DFT results

formula, symmetry, case, method, result, experiment
monoclinic AgAl3, "P2/c, No. 13", -, PBE, a 5.026 Å; lattice parameter b 5.740 Å; cell length c 4.998 Å; crystal density 4.649 g cm⁻³; mean nearest-neighbour (NN) spacing 2.836 Å; interaxial angle β in the conventional cell 110.7 °, -
B1 NaBr, -, -, PBEsol, a 5.934 Å; crystal density 3.271 g cm⁻³; mean nearest-neighbour (NN) spacing 2.967 Å; shortest interatomic distance d_min 2.967 Å, "a = 5.973 Å (299 K, X-ray diffraction), density 3.205 g/cm³ (cubic, 290.65 K)"
rhombohedral Ba2PCl, "R-3m, No. 166", -, PBEsol, a 4.587 Å; cell length c 22.34 Å, "a = 4.631, c = 22.71 Å (diffraction)"
monoclinic Hf2SSeTe2, "Cm, No. 8", "P substituting for S (P_{S}), 1 in every 6 substituted", PBE+D3(BJ), a 14.18 Å; lattice parameter b 3.734 Å; cell length c 6.539 Å; mean dopant–neighbour distance over the 3 closest atoms 2.522 Å; relative change in volume per atom -0.365 %, -
monoclinic SnGe3Si2N8, "Pm, No. 6", "Al substituting for Ge (Al_{Ge}) (site 1 of 3), 11.1% Al doping", PBEsol, a 8.005 Å; lattice parameter b 3.080 Å; cell length c 8.106 Å; mean dopant–neighbour distance over the 4 closest atoms 1.890 Å; relative change in volume per atom 0.477 %, -
cubic Na3AuO, "Pm-3m, No. 221", -, PBEsol, a 4.548 Å; crystal density 4.976 g cm⁻³; mean nearest-neighbour (NN) spacing 2.463 Å; mean interatomic distance between sodium and its 2 nearest neighbouring atoms 2.274 Å, -
triclinic TaNb5C2N4, "P1, No. 1", -, PBEsol, a 2.994 Å; lattice parameter b 5.454 Å; cell length c 7.920 Å, -
rhombohedral Au5Sn, "R32, No. 155", -, PBE, a 5.168 Å; cell length c 14.82 Å, "a = 5.092, c = 14.333 Å (diffraction)"
monoclinic ordered Ge0.25Si0.75, "Pm, No. 6", -, PBEsol, a 6.736 Å; lattice parameter b 3.890 Å; cell length c 9.508 Å, -
rock-salt GaN, Fm-3m, -, PBE, a 4.273 Å; crystal density 7.127 g cm⁻³; mean nearest-neighbour (NN) spacing 2.137 Å; shortest interatomic distance d_min 2.137 Å, GaN (P63mc): density 6.11 g/cm³
monoclinic ordered Sc0.5Al0.5N, "Cm, No. 8", "Mg substituting for Sc (Mg_{Sc}) (site 3 of 3), 1 in every 6 substituted", r²SCAN, a 17.49 Å; lattice parameter b 3.299 Å; cell length c 5.065 Å; mean dopant–neighbour distance over the 4 closest atoms 2.083 Å; relative change in volume per atom -0.623 %, -
lonsdaleite (C), "P6_3/mmc, No. 194", -, PBE, a 2.513 Å; cell length c 4.182 Å; crystal density 3.488 g cm⁻³; mean nearest-neighbour (NN) spacing 1.543 Å; closest contact distance among atoms other than hydrogen 1.543 Å, "a = 2.52, c = 4.12 Å (diffraction); C (phase not stated): density 3.5 g/cm³ (293 K, higher of two allotrope values)"
cubic Fe, "Fm-3m, No. 225", -, PBEsol, a 3.404 Å, "a = 3.591 Å (γ, fcc, 295 K)"
monoclinic YSc3InN5, "Cm, No. 8", -, PBEsol, a 5.642 Å; lattice parameter b 3.258 Å; cell length c 13.27 Å; crystal density 5.620 g cm⁻³; mean nearest-neighbour (NN) spacing 2.276 Å; mean interatomic distance between indium and its 6 nearest neighbouring atoms 2.319 Å, -
ZrTiNbN3, Imm2, -, PBE, a 3.121 Å; lattice parameter b 4.432 Å; cell length c 9.435 Å; crystal density 6.973 g cm⁻³; mean nearest-neighbour (NN) spacing 2.178 Å; shortest interatomic distance d_min 2.126 Å, -
trigonal Cd3HgSe2Te2, "P3m1, No. 156", -, PBEsol, a 4.457 Å; cell length c 14.60 Å, -
AgSiF6, P-1, -, PBE+D3(BJ), a 4.870 Å; lattice parameter b 5.054 Å; cell length c 5.269 Å; crystal density 4.149 g cm⁻³; mean nearest-neighbour (NN) spacing 1.765 Å; mean interlayer spacing ⟨d⟩ 3.899 Å, -
Sc2Ge2Te5, P-3m1, "As substituting for Te (next to 6 Ge), 1 in 20", rev-vdW-DF2, a 4.138 Å; mean dopant–neighbour distance over the 6 closest atoms 2.761 Å; relative change in volume per atom -1.853 %, -
ZrO2, Ccce, under +2% of biaxial strain in the (110) plane, PBEsol, a 5.030 Å; lattice parameter b 5.174 Å; cell length c 5.280 Å, -
trigonal InGa3Te2S2, "P3m1, No. 156", "As substituting for Te (As_{Te}) (site 2 of 2), 1 in every 8 substituted", PBE+D3(BJ), a 3.900 Å; cell length c 16.11 Å; mean dopant–neighbour distance over the 3 closest atoms 2.447 Å; relative change in volume per atom -2.149 %, -
cubic SnO2, "Pa-3, No. 205", -, PBEsol, a 5.117 Å, -
GaAlP2, P-4m2, "Cd substituting for Ga, 1 in 8", PBE, a 3.912 Å; cell length c 5.526 Å; mean dopant–neighbour distance over the 4 closest atoms 2.536 Å; relative change in volume per atom 1.285 %, -
tetragonal LaRhSi3, "I4mm, No. 107", -, r²SCAN, a 4.272 Å; cell length c 9.863 Å, "a = 4.269, c = 9.836 Å (BaNiSn3-type tetragonal, 300 K, powder X-ray diffraction)"
rhombohedral SrHfC3N6, "R3, No. 146", -, PBEsol, a 6.474 Å; cell length c 14.49 Å, -
HfZrC2, P4/mmm, -, r²SCAN, a 3.306 Å; cell length c 4.676 Å; crystal density 9.541 g cm⁻³; mean nearest-neighbour (NN) spacing 2.338 Å; shortest interatomic distance d_min 2.338 Å, -
cubic Nb3W, "Fm-3m, No. 225", -, PBE, a 6.540 Å, -
trigonal ordered In0.5Ga0.5P, "P3m1, No. 156", "Mg substituting for In (Mg_{In}) (site 1 of 2), 1 in every 8 substituted", PBEsol, a 7.963 Å; cell length c 6.573 Å; mean dopant–neighbour distance over the 4 closest atoms 2.481 Å; relative change in volume per atom -0.536 %, -
In4AlP3Sb2, Cm, -, LDA, a 7.302 Å; lattice parameter b 4.262 Å; cell length c 17.64 Å; crystal density 5.021 g cm⁻³; mean nearest-neighbour (NN) spacing 2.555 Å; mean interatomic distance between antimony and its 4 nearest neighbouring atoms 2.710 Å, -
trigonal InGaAsSb, "P3m1, No. 156", "Al substituting for In (Al_{In}) (next to 1 As and 3 Sb), 1 in every 8 substituted", PBE, a 4.356 Å; cell length c 14.38 Å; mean dopant–neighbour distance over the 4 closest atoms 2.619 Å; relative change in volume per atom -1.314 %, -
cubic EuRu4P12, "Im-3, No. 204", -, LDA, a 7.971 Å, a = 8.041 Å (X-ray diffraction)
monoclinic ordered Ta0.5Nb0.5Si2, "P2, No. 3", "Hf substituting for Nb (Hf_{Nb}) (site 1 of 2), 1 in every 6 substituted", PBEsol, a 4.781 Å; lattice parameter b 8.264 Å; cell length c 6.583 Å; mean dopant–neighbour distance over the 10 closest atoms 2.719 Å; relative change in volume per atom 0.720 %, -
monoclinic ordered Mg0.5Zn0.5Cl2, "C2/m, No. 12", -, PBE+D3(BJ), a 11.87 Å; lattice parameter b 3.584 Å; cell length c 6.199 Å; interaxial angle β in the conventional cell 100.0 °, -